DFT results

With DFT (r2SCAN), we obtain for AgCuAl3 (P3m1, trigonal) an a-axis length of 4.221 Å and a lattice parameter c of 5.202 Å.

Calculations on the F_B defect in Ti2ReB2 (P4/mbm, tetragonal) (25% F doping) with DFT (r2SCAN) yield an a-axis length of 6.030 Å, a lattice parameter c of 3.196 Å, an average distance from the dopant atom to the nearest neighboring atom of 2.009 Å and a ΔV_atom/V_atom of 3.884 %.

With DFT (r2SCAN), we obtain for YPtBi (F-43m, cubic) an a-axis length of 6.703 Å. Measurements on YPtBi (F-43m) find a = 6.64 Å (half-Heusler (MgAgAs type), single crystal, X-ray diffraction).

With DFT-PBE, we obtain for the O_N defect (site 1 of 3) in Zr6CN3 (R3, rhombohedral) (1 out of 9) an a-axis length of 5.684 Å, a lattice parameter c of 15.83 Å, a mean dopant–neighbour distance over the 6 closest atoms of 2.327 Å and a ΔV_atom/V_atom of -0.001 %.

With DFT-PBE, we obtain for ordered Cd0.5Zn0.5Te (R3m, rhombohedral) an a-axis length of 4.506 Å, a lattice parameter c of 22.20 Å, a D_calc of 5.526 g/cc, a mean distance to the closest neighbouring atom of 2.719 Å and a minimum distance between any two atoms of 2.668 Å.

Calculations on the In_Ge defect (site 1 of 2) in ordered Hf0.5Zr0.5GeO4 (I-4m2, tetragonal) (1 out of 6) with DFT-PBEsol yield an a-axis length of 6.708 Å, a lattice parameter c of 6.406 Å, a mean dopant–neighbour distance over the 4 closest atoms of 1.965 Å and a ΔV_atom/V_atom of 2.216 %.

With DFT-PBEsol, we obtain for rutile MgF2 (P42/mnm) an a-axis length of 4.639 Å, a lattice parameter c of 3.062 Å, a D_calc of 3.140 g/cc, a mean distance to the closest neighbouring atom of 1.990 Å and a minimum distance between any two atoms of 1.990 Å. When it is measured, a = 4.621, c = 3.05 Å (sellaite, rutile type, 291 K, X-ray diffraction) and the density is 3.177 g/cm³ (sellaite, rutile type, 291 K, X-ray diffraction).

Calculations on Mn3Ge (Pm-3m, cubic) with DFT-PBEsol yield an a-axis length of 3.593 Å.

Calculations on 1T-TiSe2 with r²SCAN+D3(BJ) yield an a-axis length of 3.535 Å and a lattice parameter c of 6.034 Å. Measurements on it find a = 3.535 Å (CdI2 type).

Calculations on Te substituting for I in CsBa2PI2 (P-6m2) (1 in 8) with DFT (r2SCAN) yield an a-axis length of 4.731 Å, a lattice parameter c of 13.78 Å, a mean dopant–neighbour distance over the 6 closest atoms of 3.607 Å and a ΔV_atom/V_atom of 0.014 %.

With DFT-PBEsol, we obtain for yavapaiite-type BaMoP2O8 an a-axis length of 8.370 Å, a b of 5.268 Å, a lattice parameter c of 7.726 Å, a D_calc of 4.136 g/cc, a mean distance to the closest neighbouring atom of 1.678 Å and a lattice parameter β (conventional cell) of 93.94 deg. When it is measured, a = 8.178, b = 5.278, c = 7.802 Å (2 K, high-resolution neutron powder diffraction, on the paper's own axes).

With r²SCAN+D3(BJ), we obtain for the I_Te defect in Te-I (5.56% I doping) an a-axis length of 4.443 Å, a lattice parameter c of 6.067 Å, a mean dopant–neighbour distance over the 2 closest atoms of 3.100 Å and a ΔV_atom/V_atom of 1.032 %.

With DFT (r2SCAN), we obtain for K2RhF6 (P-3m1, trigonal) an a-axis length of 5.716 Å and a lattice parameter c of 4.610 Å. In the lab, it shows a = 5.74, c = 4.65 Å.

Calculations on Cu3Al4 (C2/m, monoclinic) with DFT-PBE yield an a-axis length of 8.822 Å, a b of 2.873 Å and a lattice parameter c of 7.866 Å.

Calculations on Ti substituting for Mo in WMoN2 (P3m1) (1 in 9) with DFT-PBEsol yield an a-axis length of 2.932 Å, a lattice parameter c of 6.233 Å, a mean dopant–neighbour distance over the 4 closest atoms of 1.994 Å and a ΔV_atom/V_atom of 0.343 %.

With DFT (r2SCAN), we obtain for the Sb_C defect in alpha-cristobalite-like CO2 (12.5% Sb doping) an a-axis length of 4.212 Å, a lattice parameter c of 6.118 Å, a mean dopant–neighbour distance over the 4 closest atoms of 1.987 Å and a ΔV_atom/V_atom of 19.87 %.